Calculated properties

Crystal	Space group	Case	Functional	Result	expt.
Cu2MgZrO4	I-4m2	-	r2SCANh	calculated direct gap Eg^dir 2.11 eV; mass per unit volume 5.84 g/cm^3; E_compound − E_competing phases 226 meV/atom	-
Ba2Ca(BO3)2	C2/m	-	DFT-HSE06	calculated direct gap Eg^dir 6.48 eV	-
CsUS3	P6_3/mmc	-	r2SCAN+rVV10	max. atomic moment 1.16 μ_B; net magnetization 0.00 T; energy advantage of parallel spin alignment over the best alternative arrangement -4.4 meV per magnetic atom	-
RbMnCrSe2	I-4m2	-	DFT-r2SCAN	max. atomic moment 4.01 μ_B; net magnetization 0.00 T; energy advantage of parallel spin alignment over the best alternative arrangement -567.6 meV per magnetic atom	-
Co21B6Sb2	Fm-3m	-	DFT-r2SCAN	atomic volume 10.0 Å³ per atom	volume 10.25 Å³/atom (diffraction)
Na2Rh3Se6	C2/m	-	DFT-r2SCAN	magnetization M 0.00 Bohr magnetons per atom	-
NaMnF4	C2/m	-	DFT-r2SCAN	calculated direct gap Eg^dir 1.98 eV	-
RbHgF4	I41/amd	-	DFT-r2SCAN	atomic volume 18.2 Å³ per atom	-
Li3Lu4Pt4Si4	P-43m	-	DFT-r2SCAN	magnetization M 0.00 Bohr magnetons per atom	-
NaFe2O4	P21/m	-	DFT-r2SCAN	formation energy -1.58 eV/atom	-
cobaltous hydroxide	Fdd2	double counting: following, kelvin: 600	PBEsol+DMFT at 600 K, paramagnetic	DMFT band gap in the paramagnetic phase 4.3 eV; largest screened local moment along one axis from paramagnetic DMFT 2.9 μ_B; largest equal-time local moment along one axis in DMFT 2.90 μ_B	-
PdPtTeO6	P312	-	DFT-r2SCAN	max. atomic moment 1.29 μ_B; net magnetization 0.00 T; energy advantage of parallel spin alignment over the best alternative arrangement -50.7 meV per magnetic atom	-
Ruddlesden-Popper Sr3Mn2O7	-	-	r2SCAN+U	formation energy -2.65 eV/atom	-
Pt3As2P4	Pbca	-	DFT-r2SCAN	formation energy -0.70 eV/atom	-
Ca2EuNbO6	R3	-	DFT-r2SCAN	max. atomic moment 5.93 μ_B; net magnetization 0.51 T; energy advantage of parallel spin alignment over the best alternative arrangement 1 meV per magnetic atom	-
Zr2PSe2	R-3m	-	r2SCAN+rVV10	atomic volume 22.4 Å³ per atom	-
HfVF8	C2/c	-	DFT-HSE06	calculated direct gap Eg^dir 4.03 eV	-
K2MgSiS4	C2	-	HSEsol	formation energy -1.29 eV/atom	-
B2C2N	R-3m	-	DFT-r2SCAN	mass per unit volume 3.23 g/cm^3; E_compound − E_competing phases 236 meV/atom; cohesive energy (E_coh) 6.83 eV/atom; DOS at the Fermi level 0.13 per eV per atom	-
BeCN2	Pna2_1	-	DFT-PBE	formation energy -0.36 eV/atom	-
GdRhBiH2	P6_3/mmc	-	DFT-r2SCAN	max. atomic moment 6.99 μ_B; net magnetization 0.00 T; magnitude of the spin polarisation P at the Fermi energy 0.0 %; energy advantage of parallel spin alignment over the best alternative arrangement -6 meV per magnetic atom	-
calcia	-	-	DFT-r2SCAN	G 82 GPa; Young modulus 200 GPa	shear modulus 81 GPa, Young's modulus 181 GPa (polycrystal, 273 K)
Ta3Mo3N4	P4mm	-	DFT-r2SCAN	mass per unit volume 12.72 g/cm^3; E_compound − E_competing phases 62 meV/atom; cohesive energy (E_coh) 6.85 eV/atom; DOS at the Fermi level 0.30 per eV per atom	-
Nb2CCl2	R-3m	-	r2SCAN+rVV10	mass per unit volume 5.60 g/cm^3; E_compound − E_competing phases 97 meV/atom; cohesive energy (E_coh) 5.93 eV/atom; DOS at the Fermi level 0.32 per eV per atom	-